Benchmark for Fe2Al3Si3 (P21/c)

### Volume
| source | value | notes |
|---|---|---|
| r2SCAN | 12.99 Å³/atom | calculated |
| lab | 13.52 Å³/atom | 294 K, diffraction |